Calculated properties

## MnNb2O6 (C2/m)
evGW0@r2SCAN results
calculated band gap: 3.73 eV

## InSbSn (No. 186), -2.4% uniaxial strain along [0001]
r2SCAN+D3(BJ) results
remark: doubtful
density of states within about 0.2 eV of the Fermi level: 0.362 states/eV per atom

## Co₃Rh (No. 221)
DFT (PBEsol) results
bulk modulus: 226 GPa

## CdPb₂S₃ (No. 71)
HISS results
calculated smallest direct gap: 2.003 eV

## N₂NbZr (No. 123), +3.38% shear strain between [110] and [001]
PBEsol+DMFT results
largest lasting moment of a d shell in the paramagnet: 0.114 μB
largest instantaneous moment of a d shell: 1.607 μB
mass enhancement of the quasiparticles: 1.105

## O₁₂PbSr₄Zr₃ (No. 2)
SevenNet-0 (machine-learned potential) results
volume: 14.5 Å³ per atom

## ordered Al₀.₅Ga₀.₅Sb₀.₂₅As₀.₇₅ (No. 25), -0.75% biaxial strain in the (001) plane
DFT (PBEsol) results
volume: 24.0 Å³ per atom

## ordered Ga₀.₅Al₀.₅P (No. 160), at 1.5 GPa
SevenNet-l3i5 (machine-learned potential) results
volume: 20.4 Å³ per atom

## EuAgSeF (P4/nmm), +3% uniaxial strain along [110], other dimensions held
PET-OMat-S (machine-learned potential) results
lowest optical phonon at the zone centre (negative if imaginary): 31.47 cm⁻¹

## AlMnOs (No. 129)
r2SCAN meta-GGA results
density of states within about 0.2 eV of the Fermi level: 0.826 states/eV per atom

## AuIrO2 (P63/mmc)
r2SCAN meta-GGA results
calculated smallest direct gap: 1.610 eV

## Ca₄O₉Ta₂ (No. 176)
MACE-MPA-0 (machine-learned potential) results
volume: 14.4 Å³ per atom

## AlMoZn₂ (No. 123)
HSE06 hybrid DFT results
volume: 14.4 Å³ per atom

## ordered Cs₀.₅K₁.₅Se (No. 115)
PET-MAD-S 1.6 (machine-learned potential) results
energy of formation: -1.28 eV per atom

## AuBrCa₂O₂ (No. 166)
AM05 results
energy of formation: -2.02 eV per atom

## BHf₂ (No. 160)
WC results
density of states within about 0.2 eV of the Fermi level: 0.587 states/eV per atom

## AsCuNi (No. 216)
HSE06 hybrid DFT results
remark: doubtful: it includes the strain energy of another functional's geometry
energy of formation: -0.10 eV per atom

## As₃F₄O₄Sb (No. 1)
HSE06+D3(BJ) results
remark: doubtful: it includes the strain energy of another functional's geometry
energy of mixing from AsOF and SbOF in the P21 structure: -0.375 meV/atom

## BaSb (C2/m)
SG4 results
energy of formation: -0.94 eV per atom

## rhombohedral double perovskite Ba₂BiO₆Ta, at 15 GPa
r2SCAN meta-GGA results
volume: 14.4 Å³ per atom

## Al₂Mg₂SeTe₄ (No. 164), +0.5% uniaxial strain along [1-100]
r2SCAN+rVV10 results
volume: 28.5 Å³ per atom

## AuCs (No. 225)
DFT-LDA results
volume: 39.4 Å³ per atom
experiment: AuCs (Pm-3m): volume = 38.60 Å³/atom (293 K, diffraction)

## BaMoO₄ (No. 63)
DFT-LDA results
calculated band gap: 3.93 eV
experiment: BaMoO4 (scheelite, I41/a): optical gap = 4.5 eV (powder, ball-milled 5 h at 500 rpm, crystallite size 24 nm, UV-Vis absorption)

## SnY (No. 63)
HSE06 hybrid DFT results
remark: without LO-TO splitting
top optical phonon: 179 cm⁻¹

## ordered Ba₀.₈Ca₀.₂Te (No. 139), on the lattice of Sr4CaTe5
DFT-LDA results
calculated band gap: 1.05 eV

## LiZnPO4 (I-4)
HSE06 hybrid DFT results
remark: without LO-TO splitting
top optical phonon: 1042 cm⁻¹

## Cl₆STl₂ (No. 71), on the lattice of K2SCl6
r2SCAN meta-GGA results
lowest optical phonon at the zone centre (negative if imaginary): 31.35 cm⁻¹

## PtNi5 (P-6m2), +1.5% biaxial strain in the (0001) plane, other dimensions held
HSE06 hybrid DFT results
remark: doubtful; without LO-TO splitting
top optical phonon: 257 cm⁻¹

## FeNbP (No. 216), on the lattice of NbFeAs
TASK results
net moment: 0.00 μB per atom

## ordered Al₀.₂₅Ga₀.₇₅P₀.₅Sb₀.₅ (No. 5), -2% biaxial strain in the (100) plane
DFT-LDA results
volume: 23.0 Å³ per atom

## Bi₂Ni (No. 12)
WC results
density of states within about 0.2 eV of the Fermi level: 0.460 states/eV per atom

## LiNa₂Sb (No. 225)
PBEsol+D3(BJ) results
remark: doubtful: it includes the strain energy of another functional's geometry
energy of mixing from Li3Sb and Na3Sb in the Fm-3m structure: 121.2 meV/atom